Simulation summary

- CrSbS4, atomically thin sheet: HSE (remark: not the ground state) net magnetic moment μ 0.48 μ_B/atom
- Mg3HfRh8 (P3m1): HSE DOS within ~0.4 eV of E_F 0.430 states/eV per atom
- Au4In (I4/m): GGA-PBEsol bulk modulus B_0 147 GPa
- TiAu6Zn (P4/mmm): vdW-DF-C09 net magnetic moment μ 0.00 μ_B/atom
- YSc2GaN4 (P1), ordered P1 structure with 50% unlike-atom pairs: r²SCAN relative energy taking the Cm atomic ordering with 54% unlike-species pairs as zero 11.61 meV atom⁻¹
- CdGa4Sb4Se (R3m), +1.6% biaxial strain in the (0001) plane, other dimensions held: GW (G0W0 from r2SCAN) calculated minimum direct band gap 0.788 eV
- MnAl2B2 (P4/mbm): HSE (remark: doubtful) mean atomic volume 10.3 Å3/atom
- Fe2Ga2S5 (P-3m1): r2SCAN+rVV10 (remark: not the ground state) net magnetic moment μ 0.89 μ_B/atom
- Sc2GeO4 (R-3m): HSE calculated bandgap 3.13 eV
- La2AlLuO6 (Pm), uniaxial strain ∥ [001]: +2%, transverse dimensions constant: GGA-PBEsol (remark: doubtful) hole eff. mass (directional harmonic avg.) 2.265 m₀
- C15 ZrCo2: r2SCAN+rVV10 DOS within ~0.2 eV of E_F 1.205 states/eV per atom
- PbCd3S4 (Cc): HSE energy relative to the Pm ordering -4.306 meV atom⁻¹
- BiNbO4 (Cmcm): PET-MAD-S 1.6 (machine-learned potential) mean atomic volume 17.6 Å3/atom; vs experiment: BiNbO4 (P-1): volume 13.55 Å³/atom (diffraction)
- HfZrW2Si2 (Amm2): MACE-MPA-0 (machine-learned potential) (remark: without LO-TO splitting) highest Γ-point phonon frequency 374 1/cm
- VPd3 (P6_3/mmc): r²SCAN transverse elastic wave velocity in the polycrystal 2.418 km s⁻¹, Debye temperature (elastic) 331.9 K; vs experiment: VPd3 (I4/mmm): transverse speed of sound 2.664 km/s (polycrystal, ultrasonic)
- C3H20Cl2N2O5Pt (P-1), under 1.5 GPa: LDA mean atomic volume 7.4 Å3/atom; vs experiment: C3H20Cl2N2O5Pt (P-1) at ambient pressure: volume 9.32 Å³/atom (150 K, diffraction)
- Nb3Au2 (I4/mmm), uniaxial strain ∥ [001]: +3%, transverse dimensions constant: AM05 DOS within ~0.2 eV of E_F 0.727 states/eV per atom
- ZrSnSe2Te2 (P-3m1), lattice fixed to that of ZrPtSe2Te2: HSE calculated bandgap 0.00 eV
- TiRe3S4Se4 (P3m1): optB88-vdW+SOC DOS within ~0.4 eV of E_F 0.710 states/eV per atom
- MnNi3 (P6_3/mmc): MEAM (force field) G_Hill 73.92 GPa, aggregate Young's modulus Y (VRH) 194.6 GPa, elastic tensor component C11 278.1 GPa, elastic tensor component C12 137.1 GPa, elastic tensor component C13 109.9 GPa, elastic tensor component C33 317.1 GPa
- MgHgCd2Te4 (R3m): MACE-MPA-0+D3(BJ) (machine-learned potential) G_Hill 11.51 GPa, aggregate Young's modulus Y (VRH) 31.41 GPa, elastic tensor component C11 59.74 GPa, elastic tensor component C12 31.77 GPa, elastic tensor component C13 25.85 GPa, elastic tensor component C33 60.34 GPa
- Mg2Hg3S4Se (Imm2): HSE calculated bandgap 1.52 eV
- V3Re2Al (P4/mmm): r²SCAN formation enthalpy -0.37 eV atom⁻¹
- Ca5Cd (C2/m): PET-OMat-S (machine-learned potential) bulk modulus B_0 18 GPa
- B3 TiC: r²SCAN G_Hill 46.65 GPa, aggregate Young's modulus Y (VRH) 128.4 GPa, energy relative to the rock-salt phase 671.1 meV atom⁻¹, Poisson's ratio (Hill) 0.376, polycrystalline longitudinal elastic wave velocity v_l 7.884 km s⁻¹; vs experiment: TiC (Fm-3m): longitudinal speed of sound 10.09 km/s (ceramic, 96% dense, pulse-echo ultrasonic); TiC (face centered cubic, Fm-3m): shear modulus 186 GPa; TiC (fcc, Fm-3m): Young's modulus 470 GPa; TiC (phase not stated): Poisson's ratio 0.19 (near-stoichiometric)
- ZnBr3 (C2): vdW-DF2 (remark: doubtful: it relaxed to a cell whose proportions differ from the given one's by over 8%) hole eff. mass (directional harmonic avg.) 1.950 m₀, G_Hill 6.18 GPa, aggregate Young's modulus Y (VRH) 15.80 GPa, Poisson's ratio (Hill) 0.278, polycrystalline longitudinal elastic wave velocity v_l 2.328 km s⁻¹
- SrLi2Pd (Cmcm): GGA-PBEsol mean atomic volume 22.8 Å3/atom
- NaCl, biaxially strained by +0.75% in the (110) plane: GGA-PBEsol mean atomic volume 22.3 Å3/atom; vs experiment: unstrained NaCl (Fm-3m): volume 22.19 Å³/atom (diffraction)
- SrFeSn3 (I4mm): GGA-PBEsol formation enthalpy -0.29 eV atom⁻¹
- VSn2PtSe8 (P-3m1): r2SCAN+SOC DOS within ~0.4 eV of E_F 0.296 states/eV per atom, largest on-site spin moment 1.613 Bohr magnetons, largest magnitude of the atomic orbital moment μ_L 0.047 Bohr magnetons
- CoCuAs (P4/nmm): r²SCAN D_calc 8.345 g/cc, average nearest-neighbor distance ⟨d_NN⟩ 2.369 Å, cell length a 3.742 Å, cell length c 5.611 Å, avg. 1NN shell distance (Cu site) 2.399 Å
- Au2In (C2/m): MACE-MPA-0 (machine-learned potential) mean atomic volume 20.0 Å3/atom